Simulation summary

ordered In0.2Ga0.8As0.4Sb0.6 (Imm2), (001) in-plane biaxial strain of +1% by DFT (PBEsol) => energy relative to the unstrained structure 1.418 meV/atom, mean in-plane stress σ_∥ (positive = tensile) 0.824 GPa
wolframite-type MgWO4 (P2/c), +1.6% biaxial strain in the (001) plane by DD-r²SCANH => calculated energy gap 5.85 eV; vs observed: unstrained MgWO4 (P2/c): band gap = 4.95 eV (77 K, excitation threshold of thermally stimulated luminescence)
Ti3Se4Te2 (P3m1), lattice fixed to that of Hf3Se4Te2 by r²SCAN+D3(BJ) => lowest zone-centre optic mode frequency (negative when imaginary) 14.35 cm-1
KInH2F4 (I422) by vdW-DF2 => conduction-band effective mass 0.93 m₀
Sc4Ir2Cu (R-3m) by DFT (PBEsol) (remark: without LO-TO splitting) => maximum zone-center phonon frequency (no LO-TO splitting) 269 cm-1
FrCs5H2F4 (C2/m) by r²SCAN+D3(BJ)-ATM => mean high-frequency relative permittivity 2.493, directionally averaged long-wavelength refractive index 1.579
BaAu2Sn2 (I4/mmm) by HSE12s => lowest zone-centre optic mode frequency (negative when imaginary) 45.43 cm-1
WVCSi (Pmm2) by DFT (PBEsol) (remark: without LO-TO splitting) => maximum zone-center phonon frequency (no LO-TO splitting) 701 cm-1